hexagonal YTiNi$_{4}$Ga$_{2}$ [P$\bar{6}$m2, hexagonal]; r2SCAN; resistivity from phonons at 300 K (in the basal plane) 25.44 μΩ cm; resistivity from phonons at 300 K (along c) 74.25 μΩ cm; electron-phonon coupling constant λ 0.477; electrons' mean free path at 300 K 4.174 nm
orthorhombic Ba$_{2}$MgP$_{2}$ [Cmc2$_{1}$, orthorhombic]; r2SCAN; mean electronic relative permittivity 7.508; long-wavelength refractive index (mean over directions) 2.740
SrRhGa [P4/nmm]; LDA; formation energy -0.7 eV per atom
tetragonal TiMoRu$_{3}$Ni$_{3}$ [P4mm, tetragonal]; PET-OMat-S (machine-learned potential); volume 13 Å³ per atom
LaY2LuO6 [P3m1], -0.5% biaxial strain in the (0001) plane; r2SCAN; strain normal to the (0001) plane 0.586 %
triclinic CuPbAsO$_{4}$ [P$\bar{1}$, triclinic], +1.5% equibiaxial strain in (001); HSE06; theoretical smallest direct gap 3.391 eV
trigonal V$_{2}$SSe$_{2}$Te [P3m1, trigonal]; r2SCAN+rVV10; net magnetic moment 0.4 μB per atom
orthorhombic Sn$_{3}$Ge$_{2}$ [Imm2, orthorhombic], 2 GPa; r2SCAN; volume 29 Å³ per atom
Na3Ba3P2Sb [P-62m]; r2SCAN+D4 (remark: doubtful); static dielectric constant 19
monoclinic hafnium trisulfide (HfS$_{3}$) [P2$_{1}$/m, monoclinic], ε = +3% along [100], all other strain components zero; HSE06+D3 (remark: without LO-TO splitting); highest zone-center phonon frequency 554 cm⁻¹ [lab value: unstrained HfS3 (P21/m): highest zone-centre phonon = 527 cm⁻¹ (298 K, Ag mode, Raman)]
HgZnS2 [I-42d], at 4.5 GPa; HISS; volume 21 Å³ per atom
triclinic MgZn$_{2}$Cd$_{2}$Te$_{5}$ [P1, triclinic]; LDA; mean electron effective mass 0.09 electron masses
tetragonal In$_{2}$AlSb$_{3}$ [I$\bar{4}$m2, tetragonal]; MS2; theoretical smallest direct gap 0.612 eV
FeB-type hafnium monosilicide [Pnma, orthorhombic], +1.5% equibiaxial strain in (100); PBEsol (remark: without LO-TO splitting); highest zone-center phonon frequency 394 cm⁻¹
rhombohedral lanthanum sulfide iodide (LaSI) [R$\bar{3}$m, rhombohedral]; r2SCAN+D3(BJ); theoretical smallest direct gap 3.298 eV
orthorhombic SnSi$_{7}$ [Pmm2, orthorhombic], in the GeSi$_{7}$ lattice; WC (remark: doubtful: the gap is so narrow that the bands may be crossed or inverted); theoretical band gap 0.1 eV
TiIrAl5 [P4/mmm]; HSE06 (remark: without LO-TO splitting); highest zone-center phonon frequency 370 cm⁻¹
CuAu-ordered copper aluminum disulfide; HSE06; theoretical band gap 2.8 eV [lab value: CuAlS2 (chalcopyrite): band gap = 3.5 eV (approximate)]
cubic ZnAg$_{3}$ [Pm$\bar{3}$m, cubic]; rev-vdW-DF2; volume 17 Å³ per atom
stannite copper zinc germanium selenide [I$\bar{4}$2m, tetragonal], +2% equibiaxial strain in (001), other strain components zero; PBEsol; lowest optical phonon at the zone centre (negative if imaginary) 63.27 cm⁻¹
delafossite PdCoO$_{2}$ [R$\bar{3}$m, rhombohedral], uniaxial strain ε = +0.5% along [0001]; r2SCAN; resistivity at 300 K 5 μΩ cm [lab value: unstrained PdCoO2 (R-3m): resistivity = 1070 μΩ cm (single crystal, along c, 300 K)]
tetragonal Sc$_{3}$Cu$_{2}$ [I4/mmm, tetragonal], 4 GPa; MACE-MPA-0 (machine-learned potential) (remark: without LO-TO splitting); highest zone-center phonon frequency 206 cm⁻¹
tetragonal NiPtAl$_{2}$ [P4/mmm, tetragonal], uniaxial strain ε = +1.6% along [001]; GAM; lowest optical phonon at the zone centre (negative if imaginary) 131.4 cm⁻¹
hexagonal VWRuC [P$\bar{6}$m2, hexagonal]; r2SCAN; density 11.94 g/cm³; mean distance to the nearest neighbour 2.202 Å; lattice constant a 2.914 Å; lattice constant c 13.16 Å; mean distance from the V site to its 3 nearest neighbours 1.997 Å